DFT results

Task: estimate the PW91 result for Au (Fm-3m).
Answer: V/N 18.3 Å³/atom
Experiment gives it a volume of 16.96 Å³/atom (diffraction).

Q: What does r2SCAN+rVV10 give for Ti2CN(10-10) surface (No. 166) (5.2 Å thin film)?
A: The work function is 4.12 eV.

Q: What does DFT (PBE) give for InAlO3(10-10) surface (No. 194) (11.4 Å thin film)?
A: The ionization energy is 5.56 eV.

Q: What does r2SCAN meta-GGA give for substitutional platinum on the silver site in Al5AgTa2 (No. 123) (1 in every 4 substituted)?
A: The electronic density of states near the Fermi level (within about 0.4 eV) is 0.428 states/eV per atom.

Task: estimate the DFT-LDA result for KRbSr2Cl6 (Cmmm).
Answer: electron band mass 0.43 m0

Q: What does DFT-LDA give for Fe2AlB2 (Cmmm)?
A: The magnetic moment per atom is 0.52 μB/atom.
In the lab, it shows a saturation moment per atom of 0.48 μB (2 K, saturation magnetisation).

Q: What does DFT (PBEsol) give for a neutral missing cobalt atom in CoFe2 (No. 155) (supercell of 24 atoms) (remark: doubtful)?
A: The electronic density of states near the Fermi level (within about 0.4 eV) is 1.451 states/eV per atom, the spin polarisation of the electronic states near the Fermi level is 4.83 %, the net spin magnetisation per cell is 4.658 μ_B and the largest atomic spin magnetic moment is 1.349 μ_B.

Task: estimate the HSE06@PBE result for CsI3(001) surface (No. 62) (15.7 Å thin film).
Answer: ionization energy 6.60 eV

Q: What does DFT (PBE) give for a sheet of NaIn2Ga3O6?
A: The mean NN distance is 1.969 Å, the separation of the outermost nuclei along the surface normal is 3.729 Å, the lattice constant a is 5.609 Å, the mean nearest-neighbour (NN) distance of indium for a coordination number of 3 is 2.249 Å and the mean nearest-neighbour (NN) distance of sodium for a coordination number of 3 is 2.267 Å.

Q: What does DFT (PBE) give for In2GaAlSbAs3 (Cm)?
A: The formation energy is -0.22 eV per atom.

Q: What does PET-MAD-S 1.6 (machine-learned potential) give for Pb2Ag3Y3Si (No. 189)?
A: The B0 is 77 GPa.

Task: estimate the SevenNet-0 (machine-learned potential) result for a neutral hydrogen interstitial in W2Se3Te (No. 156) (relative to the pure elements, supercell of 24 atoms) (remark: doubtful: it includes the strain energy of another functional's geometry).
Answer: formation energy E_f 1.03 eV